DFT results

- In₃Ga₃P₅As [P3m1]: GFN1-xTB (tight binding) mean atomic volume 24.4 Å³ per atom
- Ge2SbS2I3 [Cmcm]: LDA computed minimum direct energy gap 0.632 eV
- In₂Al₃As₅ [R3m], +3% (0001) biaxial strain: PBE+SOC hole eff. mass (directional harmonic avg.) 0.130 mₑ
- W₃MoSe₆Te₂ [Pmm2]: rSCAN average electron effective mass 0.65 mₑ
- In₂AlP₂Sb [Imm2]: PBE mean atomic volume 27.5 Å³ per atom
- PbSnTi₂O₆ [P4/mmm]: revPBE (remark: doubtful) average electron effective mass 0.68 mₑ
- B27 TiSi, at 10 GPa: PBE unit-cell parameter a 6.375 Å, b-axis lattice constant 3.582 Å, lattice constant c 4.916 Å, theoretical density 4.494 g/cm3, avg. NN distance rNN 2.440 Å, shortest Si–X distance (X in the first shell) 2.364 Å; vs observed: TiSi (Pnma): a = 6.55, b = 3.64, c = 4.99 Å (published cell of synthetic TiSi, on the paper's own axes); TiSi (Pnma) at ambient pressure: density 4.21 g/cm³ (X-ray)
- Mn₂₄Co₄Al [I4̄3m]: PBE E_form -0.01 eV per atom
- Sr₂FeBiO₆ [Fm3̄m]: AM05 (remark: not the ground state; doubtful) mean density of states in a window of roughly ±0.2 eV centred on EF 0.195 states/eV per atom, spin polarization ratio near the Fermi energy -83.85 %
- GeSi₇C₄ [P3m1]: r2SCAN (remark: doubtful: it includes the strain energy of another functional's geometry) E_form 0.17 eV per atom
- Ca₄P₂O [I4/mmm]: PBEsol bulk modulus B0 66 GPa
- Pb₂TiZrO₆ [Fm3̄m]: PBE (remark: without LO-TO splitting) highest phonon wavenumber at q = 0 (without LO–TO splitting) 789 cm-1
- PbZrO3 [Cmcm]: PBEsol mean atomic volume 13.9 Å³ per atom; vs observed: PbZrO3 (Pbam): volume 14.27 Å³/atom (100 K, diffraction)
- CsAlCrO₄ [Imm2]: PBE+U mean atomic volume 18.5 Å³ per atom
- TaWAs₂ [Pmm2]: optB88-vdW mean density of states in a window of roughly ±0.2 eV centred on EF 0.438 states/eV per atom, average electron speed at the Fermi level 4.068 10⁵ m/s
- beta-CuCl, +1.6% axial strain in the [11̄00] direction: RPBE average electron effective mass 0.25 mₑ; vs observed: unstrained CuCl (phase not stated): electron mass 0.43 m_e (derived from exciton-electron collision model and exciton reduced mass 0.39, H-band luminescence shift)
- CaSi2 [P6/mmm], on the lattice of BaSi2: PBEsol mean density of states in a window of roughly ±0.2 eV centred on EF 0.541 states/eV per atom, C11 38.79 GPa, C12 68.67 GPa, C13 7.68 GPa, C33 25.72 GPa, C44 10.05 GPa
- α-Nb₂C [Pnma], -1.6% axial strain in the [010] direction: vdW-DF-cx mean atomic volume 13.8 Å³ per atom
- PtAl4 [C2/m], at 10 GPa: EAM (force field) (remark: doubtful: it relaxed to a cell whose proportions differ from the given one's by over 8%) mean atomic volume 14.6 Å³ per atom
- Pd3NiGe2Si2 [Pm], -1% biaxial strain in the (001) plane: PBEsol longest Pd–X distance (X = first-shell neighbor) 2.884 Å, strain perpendicular to the (001) plane 1.119 %
- SiGe [Pmma]: GFN1-xTB (tight binding) softest optical mode frequency at q = 0 (negative if unstable) 82.80 cm-1
- InSc2AlO6 [R3]: PBEsol unit-cell parameter a 5.218 Å, lattice constant c 13.99 Å, theoretical density 4.948 g/cm3, avg. NN distance rNN 1.977 Å
- Al₂Te₃ [P6₁]: PBE computed band-gap energy 1.20 eV; vs observed: Al2Te3 (phase not stated): band gap 2.5 eV
- Ga₂S₃ [Imm2], at 6 GPa: LDA longest S–X distance (X = first-shell neighbor) 2.270 Å, volumetric strain -9.970 %
- Pt₂In₃ [P3̄m1]: TPSS mean atomic volume 20.3 Å³ per atom
- α-Ti: SevenNet-0 (machine-learned potential) mean atomic volume 17.4 Å³ per atom; vs observed: volume 17.66 Å³/atom (diffraction)
- Rb₂NaYF₆ [Fm3̄m], same cell size and shape as Cs₂NaYF₆: r2SCAN (remark: doubtful) hole eff. mass (directional harmonic avg.) 4.846 mₑ
- NiAl3 [R-3m]: PBEsol average electron speed at the Fermi level 6.974 10⁵ m/s
- NbTiN₂ [P6̄m2]: PBEsol E_form -1.61 eV per atom
- SnO2 [P-3m1]: GW (G₀W₀@PBE) computed minimum direct energy gap 3.203 eV; vs observed: SnO2 (P42/mnm): band gap 3.6 eV (n-type)
- WC-type VN [P-6m2]: PBEsol (remark: doubtful) mean density of states in a window of roughly ±0.2 eV centred on EF 0.156 states/eV per atom
- Sc₂GaP₃ [P6̄m2]: r2SCAN mean density of states in a window of roughly ±0.2 eV centred on EF 0.204 states/eV per atom